- Pd4SO3 in I-42m: DFT (PBEsol) polycrystalline P-wave velocity 5.056 km/s, polycrystalline shear wave velocity 1.945 km/s, θ$_D$ from elastic constants 274.9 K
- triclinic Ga$_4$Pb$_3$CdO$_{10}$ in P1: hybrid DFT (HSE06) theoretical bandgap energy 3.3 eV
- hexagonal Cu$_4$AuZr in P6/mmm: DFT (PBEsol) formation energy -0.1 eV per atom
- rock-salt TaC in Fm-3m, -1.5% uniaxial strain along [111]: DFT (LDA) mean atomic volume 11 Å³ per atom [experiment: unstrained TaC (Fm-3m): volume 11.04 Å³/atom (diffraction)]
- orthorhombic Zr$_2$NbC in Cmcm, (010) in-plane biaxial strain of +2%: hybrid DFT (HSE06) (remark: without LO-TO splitting) maximum zone-center phonon frequency (no LO-TO splitting) 490 cm^-1
- rhombohedral InLiLaNaCl$_6$ in R3: MS0 mean atomic volume 28 Å³ per atom
- Mg2NiO3 in Immm, -1.5% uniaxial strain along [100]: OFR2 maximum local spin moment 1.509 Bohr magnetons, strain energy 2.096 meV per atom, uniaxial stress (tension positive) -4.719 GPa
- monoclinic As$_2$SSe$_2$ in C2/m: r2SCAN+D3(BJ) mean atomic volume 24 Å³ per atom
- orthorhombic HfGe in Cmcm: DFT (r2SCAN) wavenumber of the lowest-lying optical phonon at the Brillouin zone centre (negative if imaginary) 80.07 cm^-1
- orthorhombic Sn$_4$Fe$_2$Ir$_2$CaSr in C222: optB86b-vdW (remark: not the ground state; doubtful: it includes the strain energy of another functional's geometry) formation energy -0.2 eV per atom
- Ba2SrCl6 in P-62m, +1.5% shear strain between [1-100] and [0001]: PET-OMAD-S+D3(BJ) (machine-learned potential) strain energy 0.412 meV per atom, tangential stress 0.342 GPa
- cubic Au$_7$Ni in Fm-3m: DFT (LDA) DOS near E$_F$ (about ±0.2 eV) 0.394 states/eV per atom
- rhombohedral ordered Mg$_{0.75}$Zn$_{0.25}$O in R-3m: AM05 theoretical lowest direct bandgap 3.427 eV
- monoclinic SnAg$_5$ in C2: PET-MAD-S 1.6 (machine-learned potential) (remark: without LO-TO splitting) maximum zone-center phonon frequency (no LO-TO splitting) 156 cm^-1
- orthorhombic AlZnNi in Imma: DFT (PBEsol) θ$_D$ from elastic constants 453.7 K
- Zn₂AsBr in P4̄m2: DFT (PBEsol) electron effective mass m* 0.11 m₀